{"formula": "BaHgGeSe4", "sg": "Ama2, #40", "case": "Si_Ge, 1 out of 4", "xc": "r2SCAN", "calculated maximum gap around the Fermi energy [eV]": 1.677, "calculated HOMO-LUMO gap [eV]": 1.677, "experimental value": "undoped BaHgGeSe4 (Ama2): band gap 2.49 eV (powder)"}
{"formula": "Fe2CoAl intermetallic", "sg": "P4/mmm, #123", "case": "(110) slab, 7.7 Å thick", "xc": "PBE", "remark": "doubtful: it includes the strain energy of another functional's geometry", "E_surf [J/m²]": 2.15}